3R-GaSe, ε_[11$\bar{2}$0] = +0.5%, uniaxial by r2SCANh -> computed minimum direct energy gap 1.928 eV [lab value: unstrained GaSe (R3m): band gap = 2.1 eV (Photoluminescence)]
Zn$_7$S$_2$Te$_5$ in R3m by DFT-PBEsol -> computed minimum direct energy gap 0.342 eV
AlGaSrS$_4$ in P4/nbm by DFT-HSE06 -> computed minimum direct energy gap 4.082 eV, hole effective mass (harmonic mean over directions) 0.862 m_e
BiNaCs$_2$Br$_6$ in Fm$\bar{3}$m by DFT-HSE06 -> computed minimum direct energy gap 4.103 eV, hole effective mass (harmonic mean over directions) 1.899 m_e
Li$_2$RbBrCl$_2$ in Immm, ε_[010] = -0.8%, uniaxial by DFT-HSE06 -> computed minimum direct energy gap 6.147 eV
Co$_2$LiIO$_6$ in R3, under biaxial strain of +1.5% in the (10$\bar{1}$0) plane by DFT-HSE06 -> computed minimum direct energy gap 2.258 eV, strain energy per atom 3.166 meV/atom, average in-plane stress (tensile positive) 3.593 GPa
rock-salt ZnO in Fm$\bar{3}$m, -1.5% strain along [111], no Poisson relaxation by HSEsol -> computed minimum direct energy gap 3.917 eV [lab value: unstrained ZnO (wurtzite, P63mc): band gap = 3.2 eV]
Mo$_2$TiS$_8$ in P$\bar{3}$m1, at the lattice parameters of ZrMo$_2$S$_8$ by DFT (LDA) -> computed minimum direct energy gap 0.264 eV
Mg$_4$SiGe$_3$P$_2$As$_6$ in P1, ε_[001] = -1.5%, uniaxial by DFT-PBEsol -> computed minimum direct energy gap 1.128 eV
TaRbCl$_6$ in Cmme, under 2.5 GPa by rVV10 -> computed minimum direct energy gap 1.247 eV
RbNaBi2Ti4O12 in Amm2, on the lattice of KNaBi2Ti4O12 by DFT-HSE06 -> computed minimum direct energy gap 4.100 eV
SnZn$_2$Ag$_4$SiO$_8$ in P1 by AM05 -> computed minimum direct energy gap 0.211 eV